DFT-r2SCAN gives AgNiPd2O6 (C2/m) a bulk modulus B0 of 80 GPa. DFT-r2SCAN predicts that HfFe6Ga6 (Immm) has a bulk modulus B0 of 137 GPa. DFT-r2SCAN predicts that Sc2Mg2Hf (R-3m) has a bulk modulus B0 of 55 GPa. r2SCAN+rVV10 gives ThNCl (P4/nmm) a bulk modulus B0 of 96 GPa. DFT-r2SCAN gives CsCu3O2 (P-3m1) a bulk modulus B0 of 21 GPa. r2SCAN+rVV10 gives Rb4MgF6 (R-3c) a bulk modulus B0 of 35 GPa. DFT-r2SCAN gives ZnBeSi2N4 (Pc) a bulk modulus B0 of 221 GPa. r2SCAN+rVV10 gives Na2AgIn3 (Pmm2) a bulk modulus B0 of 38 GPa. DFT-r2SCAN gives half-Heusler ZrCoBi a bulk modulus B0 of 131 GPa. DFT-r2SCAN predicts that Li3NiSb4O12 (P1) has a bulk modulus B0 of 149 GPa. r2SCAN+rVV10 gives Cs2YbCl4 (I4/mmm) a bulk modulus B0 of 22 GPa. DFT-r2SCAN gives Hf2Zn3Al (Pmm2) a bulk modulus B0 of 124 GPa. DFT-r2SCAN gives Bi3TiNbO9 (P2_1) a bulk modulus B0 of 74 GPa. DFT-r2SCAN gives TlY17Ir6O36 (P1) a bulk modulus B0 of 133 GPa. DFT-r2SCAN predicts that LiRu2B2 (P4/mbm) has a bulk modulus B0 of 250 GPa. r2SCAN+D4 gives Hf3Se2 (P63/mmc) a bulk modulus B0 of 131 GPa. DFT-r2SCAN gives Y3Ag3Ga8 (Immm) a bulk modulus B0 of 89 GPa. DFT-r2SCAN gives ZrTi2Te (I-4) a bulk modulus B0 of 112 GPa. r2SCAN+rVV10 predicts that Cu2GeTe3 (Cc) has a bulk modulus B0 of 58 GPa. DFT-r2SCAN predicts that Li8NbO6 (P-1) has a bulk modulus B0 of 105 GPa. r2SCAN+rVV10 gives In31HfTe16S32 (P1) a bulk modulus B0 of 19 GPa. DFT-r2SCAN predicts that Cu24Ti4Mo3ReSe32 (I-42m) has a bulk modulus B0 of 37 GPa. r2SCAN+rVV10 gives HgCd2Te3 (Cc) a bulk modulus B0 of 43 GPa. DFT-r2SCAN predicts that MgZn2S3 (Fdd2) has a bulk modulus B0 of 72 GPa. r2SCAN+rVV10 predicts that HgTe (F-43m) has a bulk modulus B0 of 43 GPa. Experiment gives it a bulk modulus of 44 GPa (zincblende). DFT-r2SCAN gives LuPtP (P-6m2) a bulk modulus B0 of 143 GPa. r2SCAN+rVV10 predicts that Ag16Zn8FeSn7Te8S24 (Cm) has a bulk modulus B0 of 59 GPa. DFT-r2SCAN gives CaMnSi2O6 (C2/c) a bulk modulus B0 of 108 GPa. Experiment gives it a bulk modulus of 97.3 GPa (single crystal, high-pressure single-crystal X-ray diffraction). DFT-r2SCAN predicts that Zn35MnO36 (P3m1) has a bulk modulus B0 of 149 GPa. r2SCAN+rVV10 predicts that ordered ZnSe0.8S0.2 (I-4) has a bulk modulus B0 of 70 GPa. DFT-r2SCAN predicts that NaTh4Se5 (I4/mmm) has a bulk modulus B0 of 90 GPa. r2SCAN+U gives NaFeAs2O7 (P2_1/c) a bulk modulus B0 of 67 GPa.